zinc-blende GaAs (F-43m), on the r2SCAN structure by mBJ => computed bandgap energy 1.56 eV [observed: band gap = 1.42 eV (zincblende, 297 K, earlier measurement quoted from literature)]
Ruddlesden-Popper Sr2TiO4 (I4/mmm), on the r2SCAN structure by HSE06 with spin-orbit coupling => computed bandgap energy 3.52 eV [observed: band gap = 3.52 eV (powder, 295 K, diffuse reflectance)]
orthorhombic thallium lead iodide (TlPbI3) (No. 63), lattice parameters and atomic positions from r2SCAN+rVV10 by LC-ωPBE => computed bandgap energy 6.99 eV [observed: band gap = 2.3 eV]
cubic Li2ZnGe (No. 216), geometry: r2SCAN by CAM-B3LYP => computed bandgap energy 2.56 eV
antiferroelectric orthorhombic sodium niobate (No. 57), geometry: r2SCAN by LC-ωPBE => computed bandgap energy 9.25 eV [observed: optical gap = 3.5 eV (at an unstated temperature, by electron energy-loss spectroscopy, on a polycrystal)]
rock-salt rubidium bromide by r2SCAN+rVV10 => computed bandgap energy 4.86 eV [observed: band gap = 7.7 eV (single crystal)]
monoclinic Pb7O4(BO3)Br3 (No. 15) by B3LYP (remark: it relaxed far from the starting structure) => computed bandgap energy 3.56 eV
perovskite potassium nickel trifluoride (No. 221) by HSE06+D3 => computed bandgap energy 6.23 eV [observed: band gap = 6.2 eV (cubic perovskite, approximate value)]
orthorhombic lanthanum ferrite (No. 62), geometry: r2SCAN+U by PBEsol-1/2 => computed bandgap energy 1.73 eV
B1 sodium bromide, lattice parameters and atomic positions from r2SCAN+rVV10 by evGW0 => computed bandgap energy 7.63 eV [observed: band gap = 7.5 eV (NaCl structure)]
La3LuSe6 (Pnnm), on the r2SCAN+rVV10 structure by B3LYP => computed bandgap energy 1.54 eV [observed: band gap = 1.26 eV (powder, diffuse reflectance)]
Gd3Ga5O12 (Ia-3d) by B3LYP => computed bandgap energy 5.32 eV [observed: band gap = 5.7 eV (garnet, 298 K)]
2-manganese tetraphosphide (No. 2) by r2SCAN0 => computed bandgap energy 2.53 eV [observed: MnP4 (monoclinic 8-layer (8L), C2/c): band gap = 0.28 eV (single crystal, thermal gap, twice the resistivity activation energy, resistivity vs temperature)]
monoclinic Li2In2GeS6 (No. 9), geometry: r2SCAN by PBE0 => computed bandgap energy 3.83 eV [observed: band gap = 3.45 eV]
skutterudite cobalt triphosphide, geometry: r2SCAN by PBEsol with its own U and V => computed bandgap energy 0.00 eV [observed: band gap = 0.43 eV (skutterudite, 298 K)]
CuAs2O4 (P42/mbc) by B3LYP => computed bandgap energy 3.44 eV
orthorhombic strontium tetraborate (SrB4O7) (No. 31) by MS2 => computed bandgap energy 7.82 eV [observed: optical gap = 10.33 eV (orthorhombic Pmn21, optical absorption edge)]
tetragonal thorium oxysulfide (ThOS) (No. 129) by BLYP => computed bandgap energy 1.39 eV [observed: optical gap = 2.22 eV (at an unstated temperature, by optical absorption, on a single crystal)]
monoclinic potassium triborate (KB3O5) (No. 14) by HSE06+D3 => computed bandgap energy 7.08 eV
chalcopyrite ZnSnP2 (I-42d) by B3LYP => computed bandgap energy 1.62 eV [observed: band gap = 1.62 eV]
NaAsS2 (P21/c), on the r2SCAN structure by r2SCAN0 => computed bandgap energy 2.81 eV [observed: band gap = 2.23 eV]
Rb2Zn3(SeO3)4 (P21/c), on the r2SCAN structure by G0W0 from HSE06 => computed bandgap energy 7.43 eV
monoclinic NaSmP2S6 (No. 14), geometry: r2SCAN by DD-r2SCANH (remark: 4f levels left out) => computed bandgap energy 4.36 eV
KZn4(BO3)3 (P2/c) by PBE+D3 => computed bandgap energy 2.88 eV